r2SCAN+rVV10 run on lead polonide (space group P6_3/mmc, #194) finished: cell volume per atom = 36.5 Å³/atom [measured: PbPo (Fm-3m): volume 35.77 Å³/atom (diffraction)]
r2SCAN+rVV10 run on CuAu2TaTe4 (space group P-42m, #111) finished: elastic shear modulus = 20 GPa, Young's modulus = 51 GPa
HSE run on cristobalite-like boron phosphate finished: computed band gap = 9.52 eV
HSE06 with spin-orbit coupling run on YBiO3 (space group R3c, #161) finished: difference between the minimum direct gap and the fundamental gap (HSE06+SOC) = 0.15 eV, HSE06 VBM valley splitting = 0.000 meV, proportion of Rashba-type spin texture at the CB edge calculated with HSE06 = 67 %
r²SCAN run on Sc17CO6N10 (space group C2/m) finished: bulk modulus B_0 = 202 GPa
r²SCAN run on NiPdCu6Be (space group I4mm, #107) finished: magnetic moment = 0.00 μB/atom
HSE run on Cu2TiTe3 (space group Imm2) finished: computed direct band gap = 1.25 eV
r2SCAN's bands fitted to HSE06's (with spin-orbit coupling) run on Sc5Pt2Au3Sn3Bi2 (space group Imm2, #44), temperature: 300, bands: hse06, carriers: holes, doping: 19 finished: bandgap of the input band structure (HSE06 with SOC) = 0.28 eV
r2SCAN+rVV10 run on Li2Zn2InGa5As8 (space group Pmm2, #25) finished: density ρ = 5.24 g/cc, signed distance to the hull of all other phases (positive above) = 24 meV per atom, cohesion energy = 3.18 eV per atom
HSE run on InGaTeSe (space group R3m, #160) finished: computed band gap = 1.36 eV
Boltzmann equation in the hybrid HSE06 run on NaLiBrCl (space group R3m, #160), temperature: 300 finished: average phonon linewidth-to-frequency ratio at room temperature from the Boltzmann transport equation with HSE06 = 43.00 %
HSE run on orthorhombic chromium vanadate, temperature: 300 (remark: without scattering by spins) finished: largest eigenvalue of the κ_l tensor at room temperature (HSE06 + BTE) = 30.33 W/m·K, isotopically pure mean κ_L at room temperature (HSE06, BTE) = 28.74 W/m·K, κ_L along a at room temperature (HSE06, BTE) = 30.33 W/m·K, lattice thermal conductivity along the b axis at room temperature from the Boltzmann transport equation with HSE06 = 27.11 W/m·K, lattice thermal conductivity along the c axis at room temperature (BTE, HSE06) = 28.32 W/m·K
r²SCAN run on TlScTe2 (space group R-3m, #166), temperature: 300 finished: r2SCAN-BTE phonon thermal conductivity at room temperature, maximised over all directions = 1.19 W/m·K, isotope-pure κ_ph at room temperature, averaged over directions (BTE, r2SCAN) = 1.09 W/m·K, fractional four-phonon contribution to the inverse lifetime of heat-carrying phonons at room temperature from Boltzmann transport theory at the r2SCAN level = 19.5 %, mean free path above which phonons carry half of the heat at room temperature (Boltzmann transport, r²SCAN) = 7.8 nm, κ_ph,a (300 K, r2SCAN BTE) = 1.19 W/m·K, κ_lat,b (300 K, BTE, r2SCAN) = 1.19 W/m·K
r2SCAN+D4 run on Bi3Sb4 (space group R-3m, #166) finished: cell volume per atom = 31.1 Å³/atom
r2SCAN's bands fitted to HSE06's (with spin-orbit coupling) run on Na4InGa3Bi2Sb14 (space group Pm, #6), temperature: 600, bands: hse06, carriers: electrons, doping: 19 finished: bandgap of the input band structure (HSE06 with SOC) = 0.48 eV
r2SCAN, with independent particles run on Hf2Ni4Cu (space group C2/m, #12) finished: film extinction coefficient at 365 nm = 2.82, n_film(365 nm) = 3.01